Calculated properties

| Formula | Space group | Case | Theory | Mean atomic volume [Å3/atom] | measured |
|---|---|---|---|---|---|
| ScInS2 | R3m | -1.2% biaxial strain in the (0001) plane | r²SCAN | 22.3 | - |
| Al1 La2 Y1 | I4̄m2, No. 119 | - | PET-MAD-S 1.6 (machine-learned potential) | 29.0 | - |
| B2Al4AsSb5 | P3m1 | - | TPSS | 24.9 | - |
| Al1 Cu1 Te2 | R3̄m, No. 166 | - | LDA | 21.1 | - |
| Nb2 Rh1 V1 | P4/mmm, No. 123 | +4.5% isotropic strain within the (001) plane | HSE | 16.3 | - |
| Cu2 S4 Sn1 Zn1 | I4̄2m, No. 121 | uniaxial [100] strain of +0.75% | HSE | 20.2 | unstrained Cu2 S4 Sn1 Zn1 (I-4): volume 20.02 Å³/atom (293 K, diffraction) |
| MgCu4Sn | F-43m | +1% biaxial strain in the (001) plane | r2SCAN+rVV10 | 14.2 | - |
| Al1 Fe1 Mn1 W1 | F4̄3m, No. 216 | - | BEEF-vdW | 12.6 | - |
| Br1 Cl3 Sn1 | Pmn2₁, No. 31 | 3 GPa | HSE06+D3 | 27.6 | - |
| Au1 Ga2 La3 | P4/mmm, No. 123 | -2.25% isotropic strain within the (001) plane | LDA | 24.6 | - |
| Cs2 H9 Rb1 Zn3 | R3̄m, No. 166 | - | MACE-MPA-0 (machine-learned potential) | 14.8 | - |
| Al1 B1 Ga3 P5 | R3m, No. 160 | - | PET-MAD-S 1.6+D3(BJ) (machine-learned potential) | 18.3 | - |
| La1 Mg1 Ni2 Zn2 | P3̄m1, No. 164 | - | rev-vdW-DF2 | 17.6 | - |
| Ba2Zn4Al2SiGe | Amm2 | -0.75% uniaxial strain along [001] | r²SCAN | 21.7 | - |
| Mn5 Si1 | Cmmm, No. 65 | 8 GPa | PET-OMat-S (machine-learned potential) | 10.6 | - |
| Ag1 Br8 Cu1 Ga2 | C2, No. 5 | 1.5 GPa | r²SCAN | 28.4 | - |
| K3 P1 | P6₃/mmc, No. 194 | +2.4% isotropic strain within the (0001) plane | vdW-DF-cx | 36.1 | - |
| Hg2SnGeP4 | I-4 | - | LDA | 23.1 | - |
| B1 Bi1 In4 P4 | Imm2, No. 44 | - | GGA-PBEsol | 24.1 | - |
| ordered Cs₀.₅K₀.₅Br | R3̄m, No. 166 | 2 GPa | HSE | 38.1 | - |
| ordered PbHf₀.₅Ti₀.₅O₃ | Imm2, No. 44 | 4 GPa | HISS+SOC | 13.5 | - |
| Cd1 Mg2 O6 Zn3 | P3m1, No. 156 | -0.8% isotropic strain within the (101̄0) plane | LDA | 9.6 | - |
| Al4 Cu1 W1 | I4/mmm, No. 139 | - | LDA | 17.1 | - |
| B4 Co2 Mo1 | Immm, No. 71 | - | r2SCAN+rVV10 | 8.1 | volume 8.34 Å³/atom (diffraction) |
| Bi1 Sb1 Te6 Y2 | Pm, No. 6 | - | r²SCAN | 33.5 | - |
| Al1 As1 Ga3 N3 | Pm, No. 6 | - | GGA-PBEsol | 13.7 | - |
| wurtzite ZnS | P6₃mc, No. 186 | uniaxial [11̄00] strain of -3% | WC | 19.0 | unstrained ZnS (P63mc): volume 19.81 Å³/atom (diffraction) |
| Ba2BiSbO6 | C2/m | +3% uniaxial strain along [100] | GGA-PBEsol | 15.7 | unstrained Ba2BiSbO6 (C2/m): volume 15.54 Å³/atom (diffraction) |
| alpha-WO₃ | P4/nmm, No. 129 | -2.4% isotropic strain within the (100) plane | rev-vdW-DF2 | 13.5 | unstrained WO3 (P4/nmm): volume 13.83 Å³/atom (diffraction) |
| Hf2 S1 | P6₃/mmc, No. 194 | +0.75% isotropic strain within the (0001) plane | HSE | 19.6 | - |
| As2 Se3 | P3̄m1, No. 164 | - | rVV10 | 24.6 | As2 Se3 (P21/c): volume 25.93 Å³/atom (diffraction) |
| kesterite Cu2ZnGeS4 | I-4 | +3% biaxial strain in the (110) plane | r²SCAN | 19.3 | - |